First-principles data

lawrencite (FeCl2) (R-3m, no. 166), on the r2SCAN+U+rVV10 structure | hybrid DFT (HSE06) (remark: on the structure from r²SCAN+U+rVV10) | electronic permittivity: 3.34
Ni2SiO4 spinel | vdW-DF3-opt2 | lattice constant a: 8.066 Å [experiment: a = 8.045 Å (spinel)]
CoSb2O6 (P42/mnm) | RPBE | volume: 12.1 Å³ per atom [experiment: volume 11.14 Å³/atom (diffraction)]
LaNi (Cmcm) | DFT (r2SCAN) | lattice constant a: 3.819 Å | lattice constant b: 10.984 Å | lattice constant c: 4.332 Å [experiment: a = 3.907, b = 10.81, c = 4.396 Å (on the paper's own axes)]
PtTe (R-3m, no. 166) | revPBE+D3 | lattice constant a: 3.950 Å | lattice constant c: 19.263 Å [experiment: a = 3.963, c = 19.983 Å (ZrCl type, monoclinic structure described in idealised rhombohedral symmetry, hexagonal axes)]
GdC2 (I4/mmm) | r2SCAN+D3 (remark: in its own antiferromagnetic order) | net moment: 0.00 μB per atom
monoclinic WMgO4 | vdW-DF2, under hydrostatic pressure | bulk modulus: 129 GPa [experiment: bulk modulus 160 GPa (wolframite, powder, high-pressure x-ray diffraction)]
8H hexagonal perovskite Ta3Ba4LiO12 | RPBE (remark: of the electrons alone, at long wavelengths) | refractive index: 2.13 | birefringence: 0.0771
RbCuZrSe3 (Cmcm) | DFT (PBEsol) | energy of formation: -1.14 eV per atom
tetragonal MoSrO4 | revPBE+D3 (remark: of the electrons alone, at long wavelengths) | refractive index: 1.89 | birefringence: 0.00261 [experiment: refractive index 1.91 (at 589 nm)]
sulvanite Cu3VS4 (P-43m) | hybrid DFT (HSE06) (remark: the highest polar mode's) | TO phonon at Γ: 463 cm⁻¹
CeCoIn5 (P4/mmm) | HSEsol | energy of formation: -0.35 eV per atom
YNaTe4O10 (P4_2/nbc, no. 133), on the r2SCAN structure | G₀W₀@r2SCAN | theoretical band gap: 5.35 eV
SrB6 (Pm-3m) | rev-vdW-DF2 | lattice constant a: 4.182 Å [experiment: a = 4.2 Å (CaB6 type (D21))]
Al2ZnO4 spinel | vdW-DF2 | lattice constant a: 8.274 Å [experiment: a = 8.087 Å (spinel, quenched from 1473 K, X-ray diffraction)]
ZrCl4 (P2/c, no. 13) | PBE+D3 | lattice constant a: 6.348 Å | lattice constant b: 7.434 Å | lattice constant c: 6.219 Å | cell angle β: 108.66 degrees [experiment: a = 6.361, b = 7.407, c = 6.256 Å (X-ray diffraction, on the paper's own axes)]